## NiPt$_4$Co$_3$ (I4/mmm)
r2SCAN results
unit-cell edge length a: 3.808 Å
unit cell dimension c: 14.69 Å

## Ir2CoPt (R3m), (11-20) surface, 4.0 Å film
r2SCAN results
electronic density of states near the Fermi level (within about 0.2 eV): 1.008 states/eV per atom
spin polarization near the Fermi level: -18.29 %
largest local magnetic moment (spin contribution): 2.226 μB

## Gd2Sn2O7 (Fd-3m)
BEEF-vdW results
largest local magnetic moment (spin contribution): 6.756 μB
observed: ordered moment = 6 μB (pyrochlore, for Gd, 0.1 K, powder neutron diffraction)

## AgPt(010) slab (Pmmn), 4.7 Å film
PBEsol results
workfunction: 5.4 eV

## PtSn$_4$S$_8$Se$_2$ (P3m1)
rVV10 results
theoretical HOMO-LUMO energy gap ΔE$_{HL}$: 0.060 eV

## AlInLa (P31m), Sn$_{In}$, 1 in 9
HISS results
electronic density of states near the Fermi level (within about 0.4 eV): 0.447 states/eV per atom

## Al$_9$Pt$_3$Ir$_3$W$_5$Mo$_4$ (P1)
HSE06 results
volume per atom: 15 Å^3/atom

## Rh2O3(II)-type Al$_2$O$_3$, Sb$_{Al}$, 1 in 16
vdW-DF2 results
remark: doubtful: it includes the strain energy of another functional's geometry
substitution energy: 7.8 eV